{"formula": "CuGa₂AsTe₂", "sg": "I4̄m2", "xc": "GGA-PBEsol", "V/N [A^3/atom]": 25.4}
{"formula": "CaZn₂P₂", "sg": "P3̄m1", "case": "+3% uniaxial strain parallel to [112̄0]", "xc": "r²SCAN", "lowest ω_opt(Γ) (< 0 if imaginary) [cm-1]": 89.73, "Tr(κL)/3 at 300 K [W m-1 K-1]": 5.819, "phonon thermal conductivity κph in the plane normal to c at 300 K [W m-1 K-1]": 6.384, "c-axis lattice thermal conductivity at 300 K [W m-1 K-1]": 4.690, "mean κ_lat of the monoisotopic crystal at T = 300 K [W m-1 K-1]": 5.992, "experiment": "unstrained CaZn2P2 (P-3m1): thermal conductivity = 3.3 W/(m K) (295 K, experimental lattice thermal conductivity)"}
{"formula": "Cd3HgMn2Te6", "sg": "P3m1", "case": "on the lattice of Cd3HgZn2Te6", "xc": "PBEsol+DMFT", "maximum PM-phase persistent d-shell moment [μB]": 4.817, "maximum equal-time d-shell moment [μB]": 4.837}
{"formula": "NaHHfF₆", "sg": "P1", "xc": "GGA-PBEsol", "remark": "doubtful", "lattice parameter a [Å]": 4.942}